Calculated properties

HgMgSeTe (Pmm2)
functional: DFT (r2SCAN)
cell volume per atom: 31.1 Å³/atom

half-Heusler TiRuSb (F-43m)
functional: DFT (LDA)
cell volume per atom: 18.3 Å³/atom

Ga3AlSb4 (P3m1)
functional: DFT (r2SCAN)
cell volume per atom: 29.1 Å³/atom

Ti2Ta2NbCo5 (P4/mmm)
functional: DFT-PBEsol
cell volume per atom: 13.2 Å³/atom

trigonal Te (P3121), +2% uniaxial strain along [1-100]
functional: MACE-MPA-0+D3(BJ) (machine-learned potential)
remark: doubtful: it relaxed to a cell whose proportions differ from the given one's by over 8%
cell volume per atom: 30.9 Å³/atom
expt.: unstrained Te (P3121): volume = 33.99 Å³/atom (diffraction)

bronze-phase TiO2, +2.4% axial strain in the [001] direction
functional: AM05
cell volume per atom: 12.0 Å³/atom
expt.: unstrained TiO2 (P42/mnm): volume = 10.40 Å³/atom (diffraction)

GeSi2S6 (C222)
functional: DFT-PBE
cell volume per atom: 28.1 Å³/atom

NbMoS4 (P-6m2)
functional: PBE+D3(BJ)
cell volume per atom: 17.9 Å³/atom

Sn2STe (P4/mmm)
functional: rSCAN
cell volume per atom: 28.7 Å³/atom

Cu2GaAlO4 (P-3m1), +1% axial strain in the [0001] direction
functional: DFT-PBEsol
cell volume per atom: 10.5 Å³/atom

RuMo2 (I4/mmm)
functional: DFT-PBEsol
cell volume per atom: 14.8 Å³/atom

GaAl2PAs2 (I-4m2), at 2 GPa
functional: TPSS
cell volume per atom: 21.8 Å³/atom

In2VPO8 (Amm2), (001) in-plane biaxial strain of +1.2%
functional: PET-OMAD-S (machine-learned potential)
cell volume per atom: 13.1 Å³/atom

LiFeN (P6_3mc)
functional: DFT-PBE
cell volume per atom: 10.9 Å³/atom

cubic CoPb2TeO6
functional: DFT-PBE
remark: not the ground state
cell volume per atom: 13.2 Å³/atom
expt.: volume = 12.82 Å³/atom (diffraction)

AlB2As3 (P-6m2)
functional: optB88-vdW
cell volume per atom: 18.8 Å³/atom

Cd3ZnTe4 (P3m1)
functional: rev-vdW-DF2
cell volume per atom: 34.5 Å³/atom

CdTiH3F3 (Pmmm), -2.4% uniaxial strain along [010]
functional: SevenNet-0 (machine-learned potential)
cell volume per atom: 17.5 Å³/atom

Ti2Pt2GeSi (R3m), (0001) in-plane biaxial strain of -0.8%
functional: MACE-MPA-0 (machine-learned potential)
cell volume per atom: 17.4 Å³/atom

Co3Pd4Ni3 (Cm), -0.8% axial strain in the [100] direction
functional: PET-OMat-S (machine-learned potential)
cell volume per atom: 12.8 Å³/atom

Mo3CrN4 (P-6m2), (0001) in-plane biaxial strain of -0.8%
functional: DFT-PBEsol
cell volume per atom: 9.2 Å³/atom

Ga2SeS (R3m), at 3 GPa
functional: PBE+D3(BJ)
cell volume per atom: 21.4 Å³/atom

rhombohedral Sb (R-3m), (10-10) in-plane biaxial strain of -1.5%
functional: PET-OMat-S (machine-learned potential)
cell volume per atom: 31.5 Å³/atom
expt.: unstrained Sb (R-3m): volume = 30.20 Å³/atom (diffraction)

Nb
functional: EAM (force field)
cell volume per atom: 18.1 Å³/atom
expt.: volume = 18.56 Å³/atom (diffraction)